First-principles data

| Formula | Symmetry | System | lab value | Theory | Remark | Volume in LDA [Å³ per atom] | Formation energy in LDA [eV per atom] |
|---|---|---|---|---|---|---|---|
| LiAlH4 | I41/a | compare: structure | LiAlH4 (P21/c): volume 11.47 Å³/atom (diffraction), formation enthalpy -116.3 kJ/mol (298.15 K) | LDA | - | 8.09 | -0.258 |
| ordered Ga0.5Al0.5Cl2 | I41/a | compare: mixture | - | LDA | - | 23.83 | -1.419 |
| LiPdH | P4/mmm | compare: mixture | - | LDA | - | 9.34 | -0.498 |
| CoNiBe2 | Fm-3m | compare: elements | - | LDA | - | 8.20 | -0.468 |
| ThNi2Si2 | I4/mmm | compare: structure | volume 15.87 Å³/atom (diffraction) | LDA | - | 15.15 | -0.908 |
| L12 YPt3 | - | compare: elements | volume 16.84 Å³/atom (diffraction), formation enthalpy -347.6 kJ/mol (direct synthesis calorimetry) | LDA | - | 16.39 | -1.024 |
| Y6B7F6 | Amm2 | compare: mixture | - | LDA | - | 12.73 | -2.148 |
| HfGeSi | Cmcm | compare: mixture | - | LDA | - | 16.26 | -0.619 |
| Mo2BC (molybdenum borocarbide) | Cmcm | compare: mixture | - | LDA | - | 10.01 | -0.343 |
| Sn2AsS | R-3m | compare: mixture | - | LDA | - | 22.72 | -0.232 |
| AgReO4 (silver perrhenate) | P3121 | compare: structure | AgReO4 (I41/a): formation enthalpy -176 kcal/mol, or -1.27 eV/atom (298 K); AgReO4 (I41/a): volume 14.18 Å³/atom (297 K, diffraction) | LDA | - | 15.05 | -1.379 |
| Ca3GaN | Pm-3m | compare: mixture | - | LDA | - | 21.39 | -0.771 |
| HfMo8Ga | R-3m | compare: mixture | - | LDA | - | 15.30 | -0.067 |
| NaMg2PdPt2 | P4/mmm | compare: mixture | - | LDA | - | 15.57 | -0.557 |
| CaAg5P | P4/nmm | compare: mixture | - | LDA | - | 17.32 | -0.318 |
| Nd3ZrSb5 | P63/mcm | compare: mixture | - | LDA | 4f levels left out | 25.81 | -1.031 |